Crystal  Symmetry  System  Functional  Result  measured
Al3B2As5  Imm2  +3% biaxial (100) strain at constant perpendicular cell length  PET-MAD-S 1.6+D3(BJ) (machine-learned potential)  lowest zone-center optical phonon frequency (negative if imaginary) 87.31 cm^-1  -
Ag2Mg3Sr  P6/mmm  -  PBEsol  formation energy per atom -0.20 eV/atom  -
AuNb2C  R-3m  -  LDA  volume 14.4 Å³/atom  -
ordered K0.5Li0.5BeSb  P-3m1  -  MS0  formation energy per atom -0.27 eV/atom  -
AlSb  -  -  PET-OMat-S (machine-learned potential)  volume 30.2 Å³/atom  volume 28.86 Å³/atom (diffraction)
ordered Ga0.2Al0.8P  I-4  +1.6% biaxial (001) strain at constant perpendicular cell length  HSE06  calculated smallest valence-to-conduction band gap at the same k-point 2.923 eV  -
InRhZrMg  F-43m  -  rSCAN  formation energy per atom -0.46 eV/atom  -
ordered Ga0.75Al0.25N  P3m1  -  PET-MAD-S 1.6 (machine-learned potential)  volume 11.1 Å³/atom  -